compound; space group; case; lab value; method; remark; result
Au2HgSiS2Se2; C2; -; -; r2SCAN meta-GGA; -; "lowest optical phonon at the zone centre (negative if imaginary) 37.03 cm⁻¹; mean electronic relative permittivity 7.034; long-wavelength refractive index (mean over directions) 2.652"
GeO2; Pna2_1; under uniaxial strain of +1% in the [100] direction; -; r2SCAN meta-GGA; -; "energy relative to the unstrained cell 0.199 meV/atom; uniaxial stress, positive in tension 0.419 GPa"
ZrRu2Si; Fm-3m; under uniaxial strain of -1% in the [001] direction; -; vdW-DF-cx; -; "energy relative to the unstrained cell 1.628 meV/atom; uniaxial stress, positive in tension -3.542 GPa"
infinite-layer SrCuO2; P4/mmm; under uniaxial strain of +1.2% in the [110] direction; "unstrained SrCuO2 (Cmcm): density = 5.32 g/cm³ (single crystal, X-ray density); unstrained SrCuO2 (P4/mmm): a = 3.926, c = 3.432 Å (powder)"; r2SCAN meta-GGA; -; "lattice constant a 3.924 Å; lattice constant c 3.441 Å; density 5.743 g/cm³; mean distance to the nearest neighbour 2.124 Å; shortest distance from O to its first shell of neighbours 1.962 Å; longest distance from O to its first shell of neighbours 1.962 Å"
LuBS3; C2/m; on the lattice of LaBS3; -; B3LYP+SOC; -; theoretical smallest direct gap 3.496 eV
NaMgRhH6; F-43m; -; -; TPSSh; -; theoretical smallest direct gap 4.551 eV
InGa3Al2Sb6; P3m1; -; -; r2SCAN+D4; doubtful: it includes the strain energy of another functional's geometry; energy of formation -0.19 eV per atom
Zr3S5Te; P3m1; under 6 GPa; -; HSE06+D3(BJ); -; theoretical band gap 0.00 eV